Compound	Symmetry	System	observed	Theory	Remark	Result
CsPbBr3	No. 63	+2% uniaxial strain parallel to [100]	unstrained CsPbBr3 (Pnma): volume = 39.83 Å³/atom (diffraction)	DFT (PBEsol)	-	cell volume per atom 37.3 Å³/atom
C4H12CuN2O4	No. 14	at 1 GPa	-	DD-r2SCANH	-	max. atomic spin moment ms 0.766 μB
BaAgAsS4	No. 82	-	-	r2SCANh	-	theoretical band gap Eg 2.88 eV
YbRh3B2	P6/mmm	-	-	MS2	-	D(E) averaged from about 0.2 eV below to about 0.2 eV above EF 0.168 states/eV per atom
HfPt6Ag	No. 65	Cmmm ordered phase	-	MACE-MPA-0 (machine-learned potential)	-	cell volume per atom 16.3 Å³/atom
MoTlOF2	No. 123	-	-	SevenNet-l3i5 (machine-learned potential)	-	arithmetic mean of the Voigt and Reuss shear moduli 32.76 GPa; modulus of elasticity (Hill average) 89.56 GPa; C11 191.0 GPa; C12 54.64 GPa; C13 67.33 GPa; C33 263.8 GPa
RbFeCl3	No. 221	-	RbFeCl3 (P63/mmc): ordered moment = 2 μB (for Fe, 1.6 K, neutron powder diffraction)	revTPSS	-	D(E) averaged from about 0.4 eV below to about 0.4 eV above EF 0.832 states/eV per atom; max. atomic spin moment ms 3.414 μB
In2VF6	No. 12	FM spin arrangement	-	BLYP	-	max. atomic spin moment ms 0.992 μB
Nb2O5	No. 2	at 12 GPa	Nb2O5 (orthorhombic T-phase, Pbam) at ambient pressure: band gap = 3.42 eV (powder, UV-vis spectroscopy)	DFT-LDA	-	theoretical lowest direct band-gap energy E_dir 2.263 eV
Zn3Al2Se6	R3	-	-	r2SCAN meta-GGA	-	cell volume per atom 23.9 Å³/atom
Li6PO5F	No. 216	-	-	DFT (PBEsol)	-	median optical transition energy E_med 11.20 eV
Cu2CdGeTe4	I-42m	-1.2% biaxial strain in the (001) plane	-	r2SCAN meta-GGA	-	energy relative to the unstrained structure 1.736 meV per atom; ⟨σ∥⟩ (tension positive) -0.777 GPa
Ga4AlN2As3	No. 160	at 10 GPa	-	DFT-LDA	-	theoretical band gap Eg 0.00 eV
C24H15BiF6O8S8	No. 2	-	-	rVV10	without LO-TO splitting	highest-frequency Γ mode without LO–TO splitting 3134 1/cm
alpha-Li3N	-	+1.2% equibiaxial strain in (0001)	unstrained Li3N (P6/mmm): volume = 11.36 Å³/atom (diffraction)	PET-OMat-S (machine-learned potential)	-	cell volume per atom 11.3 Å³/atom
Rh3Co2	Cmmm	-	-	AM05	-	D(E) averaged from about 0.2 eV below to about 0.2 eV above EF 1.350 states/eV per atom; spin polarization near EF 4.84 %; max. atomic spin moment ms 1.719 μB
CsKReBr6	No. 216	-	-	DFT (PBEsol)	not the ground state	min. optical phonon freq. at Γ (imag. as negative) 15.29 1/cm
LaTlInYSe4	No. 10	-	-	PET-MAD-S 1.6 (machine-learned potential)	-	min. optical phonon freq. at Γ (imag. as negative) 30.47 1/cm
SrAu3Ni2	No. 191	-	-	vdW-DF-cx	-	formation enthalpy -0.24 eV atom⁻¹
TaRu3	I4/mmm	on the lattice of TaAl3	-	DFT (PBEsol)	-	C13 127.3 GPa; C33 272.0 GPa; C44 117.8 GPa; ν_VRH 0.286; isotropic aggregate VP 5.123 km/s; polycrystalline transverse sound velocity 2.807 km/s
TiNbRh6Pb4	No. 65	-	-	DFT (PBEsol)	-	bulk modulus 155 GPa
perovskite KNiF3	-	-1.5% equibiaxial strain in (001)	unstrained KNiF3 (cubic, Pm-3m): ordered moment = 2.2 μB (for Ni, 4.2 K)	r2SCAN meta-GGA	-	max. atomic spin moment ms 1.695 μB; energy relative to the unstrained structure 4.298 meV per atom; ⟨σ∥⟩ (tension positive) -3.250 GPa
AgSbS16F6	No. 15	at 2 GPa	-	r2SCAN+D3(BJ)	-	min. optical phonon freq. at Γ (imag. as negative) 27.80 1/cm
Rb2SrZn2S4	No. 12	-	-	DFT (PBEsol)	-	arithmetic mean of the Voigt and Reuss shear moduli 16.79 GPa; modulus of elasticity (Hill average) 41.82 GPa; ν_VRH 0.245; isotropic aggregate VP 3.662 km/s; polycrystalline transverse sound velocity 2.128 km/s